Computed values

crystal	symmetry	system	functional	result	measured
orthorhombic V5InC2	Immm	on the lattice of V5AlC2	HSEsol	calculated band gap E_g 0.00 eV	-
monoclinic C6H8N8O8	C2/m	at 1.5 GPa	PET-OMAD-S+D3(BJ) (machine-learned potential)	average volume per atom 8.7 Å^3/atom	C6H8N8O8 (C2/m) at ambient pressure: volume = 9.69 Å³/atom (294 K, diffraction)
tetragonal Ag2CuSn2	I4/mmm	-	vdW-DF3-opt1	average volume per atom 19.4 Å^3/atom	-
orthorhombic NbMoTi2O8	C222	-	DFT (r2SCAN)	volumetric mass density 4.634 g/cm3; mean distance to the closest neighbouring atom 1.968 angstrom; unit-cell parameter a 5.493 angstrom; length of lattice vector b 9.792 angstrom; c-axis length 5.497 angstrom; average nearest-neighbor distance at the 6-coordinate Mo site 2.063 angstrom	-
KAlO2	Pbca	+1.6% biaxial strain in the (001) plane	DFT (r2SCAN)	average ε_∞ 2.577; long-wavelength index of refraction (isotropic average) 1.605	unstrained KAlO2 (Pbca): refractive index = 1.603 (at 589 nm)
trigonal Li3YAs2	P-3m1	-	DFT (PBEsol)	frequency of the lowest Γ-point optical mode (negative values denote imaginary frequencies) 128.8 cm-1	-
tetragonal SrCuSF	P4/nmm	-	DFT (PBEsol)	unit-cell parameter a 3.904 angstrom; c-axis length 8.561 angstrom; volumetric mass density 5.147 g/cm3; mean distance to the closest neighbouring atom 2.413 angstrom	a = 3.957, c = 8.66 Å (diffraction)
monoclinic Ag3Cu5	P2/m	+3% biaxial strain in the (001) plane	EAM (force field)	average volume per atom 14.3 Å^3/atom	-